Calculated properties

hexagonal CaY4Ge3O13 (#173)
functional: r2SCAN meta-GGA
volume per atom: 13 A^3/atom

orthorhombic Nb3N2 (#71)
functional: rev-vdW-DF2
volume per atom: 12 A^3/atom

Ga4GeAs2Te (I-42m)
functional: r²SCAN+rVV10
volume per atom: 24 A^3/atom

hexagonal Hf3Sn (#194)
functional: r2SCAN meta-GGA
volume per atom: 21 A^3/atom

monoclinic Al(NO3)3·6H2O (#15)
functional: HSE06 hybrid DFT
volume per atom: 10 A^3/atom
measured: volume 9.63 Å³/atom (diffraction)

trigonal TiVPbC (#164)
functional: r2SCAN meta-GGA
volume per atom: 15 A^3/atom

orthorhombic Mn2Pd5Sn (#55)
functional: r²SCAN+rVV10
volume per atom: 15 A^3/atom

hexagonal Ca2CuBe2P3 (#194)
functional: r²SCANh
volume per atom: 17 A^3/atom

hexagonal HfN (#194)
functional: r2SCAN meta-GGA
volume per atom: 12 A^3/atom
measured: HfN (Fm-3m): volume 11.53 Å³/atom (diffraction)

tetragonal Sr2FeAlO6 (#123)
functional: r²SCAN+U
volume per atom: 11 A^3/atom

monoclinic Sc2Hf3N4 (#12)
functional: r2SCAN meta-GGA
volume per atom: 13 A^3/atom

monoclinic Cu2ZnSiSe2S2 (#7)
functional: HSE06 hybrid DFT
volume per atom: 20 A^3/atom

spinel CdRh2O4
functional: r2SCAN meta-GGA
volume per atom: 12 A^3/atom

tetragonal PrNdSb (#139)
functional: rev-vdW-DF2
volume per atom: 31 A^3/atom

Ti5Nb5Ge6 (Amm2)
functional: r2SCAN meta-GGA
volume per atom: 17 A^3/atom

monoclinic KAuSn (#12)
functional: r2SCAN meta-GGA
volume per atom: 30 A^3/atom